Simulation summary

HLE16 gives lithium platinate (space group C2/m) (+0.75% uniaxial strain along [100]) a computed band gap of 2.02 eV. In experiments on unstrained Li2PtO3 (C2/m), the band gap is 2.3 eV (UV-visible reflectance).
DFT (r2SCAN) gives Rb2PtSe2 (space group Immm) a computed band gap of 1.23 eV.
HLE16 gives Co2P2SSe (space group P2_1) a computed band gap of 0.59 eV.
DFT (r2SCAN) gives 2H-CuO2Y (space group P6_3/mmc) (+1.6% uniaxial strain along [0001]) a computed band gap of 2.92 eV. Experiment gives unstrained CuO2Y (phase not stated) an optical gap of 3.5 eV.
hybrid DFT (HSE06) gives IrPtAl2 (space group Cmme) (on the lattice of IrCuAl2) a computed band gap of 0.00 eV.
DFT (LDA) predicts that BiCsN (space group C2/m) has a computed band gap of 0.00 eV.
r²SCAN+D3(BJ)-ATM gives As2Sn2TiZr (space group P4mm) (on the lattice of TiZrSn2Sb2) a computed band gap of 0.00 eV.
optB88-vdW predicts that Ge2LaPt2 (space group I4/mmm) has a computed band gap of 0.00 eV. Measurements on Ge2LaPt2 (P21/c) find a band gap of 0 eV (a metal, no gap).